{"formula": "Ba4SSe3", "sg": "Cmmm", "case": "-1.2% equibiaxial strain in (100)", "xc": "r²SCAN-L", "calculated energy band gap [eV]": 2.22}
{"formula": "BaSr3Mg2As2P2", "sg": "Cm", "xc": "ωB97X", "remark": "doubtful: it includes the strain energy of another functional's geometry", "enthalpy of mixing ΔH_mix from the Cm end members BaSr3Mg2As4 and BaSr3Mg2P4 [meV/atom]": -7.699}
{"formula": "SrTa2Si2C", "sg": "P4/mmm", "case": "on the lattice of SrMo2Si2C", "xc": "r²SCAN", "density of states N(E) averaged over approximately EF ± 0.2 eV [states/eV per atom]": 0.382, "orientationally averaged unscreened plasma frequency [eV]": 2.770, "intraband plasma energy for polarisation parallel to the basal plane [eV]": 3.059, "c-axis Drude plasma frequency [eV]": 2.072, "ρ × λ (directional average) [10⁻¹⁶ Ω m²]": 28.45, "bulk resistivity × MFP, basal plane [10⁻¹⁶ Ω m²]": 22.70}
{"formula": "Zr2ZnAl", "sg": "P4/mmm", "xc": "optB88-vdW", "calculated energy band gap [eV]": 0.00}
{"formula": "Nb3Rh", "sg": "Fm-3m", "xc": "BEEF-vdW", "remark": "without LO-TO splitting", "top zone-centre optical mode [cm^-1]": 221}
{"formula": "hafnon (hafnium silicate)", "case": "uniaxially strained by -2% along [110]", "observed": "unstrained HfSiO4 (I41/amd): thermal conductivity 11 W/(m K) (polycrystal, 295 K), thermal conductivity 13.3 W/(m K) (polycrystal, 97.6% dense, 303 K, laser flash and hot disk)", "xc": "GGA-PBEsol", "lowest zone-center optical phonon frequency (negative if imaginary) [cm^-1]": 129.7, "Tr(κL)/3 at 300 K [W m⁻¹ K⁻¹]": 19.56, "κL (⊥ c, 300 K) [W m⁻¹ K⁻¹]": 19.20, "κph ∥ c at 300 K [W m⁻¹ K⁻¹]": 20.27, "average κL at 300 K (isotopically pure) [W m⁻¹ K⁻¹]": 19.68}
{"formula": "Hg2Pd3", "sg": "C2/m", "case": "with the lattice vectors of Hg2Ag3", "xc": "HSE", "calculated energy band gap [eV]": 0.00}
{"formula": "NbRuRhPt", "sg": "Pmmm", "xc": "PET-OMAD-S (machine-learned potential)", "lowest zone-center optical phonon frequency (negative if imaginary) [cm^-1]": 133.2}
{"formula": "Ca2Nb2O7", "sg": "Cmc21", "xc": "GGA-PBEsol", "hole effective mass (harmonic mean over directions) [mₑ]": 1.836, "Hill shear modulus [GPa]": 56.83, "Young's modulus (Voigt–Reuss–Hill average) [GPa]": 145.5, "νH": 0.280, "speed of sound (longitudinal, polycrystalline) [km/s]": 6.477}
{"formula": "K2NaLuF6", "sg": "I4/m", "xc": "DD-RSH-CAM", "calculated energy band gap [eV]": 13.43}
{"formula": "CsTlSe", "sg": "C2/m", "xc": "r²SCAN", "remark": "without LO-TO splitting", "top zone-centre optical mode [cm^-1]": 124}
{"formula": "Ti3S3Se2Te", "sg": "R3", "xc": "LDA", "lowest zone-center optical phonon frequency (negative if imaginary) [cm^-1]": 108.9}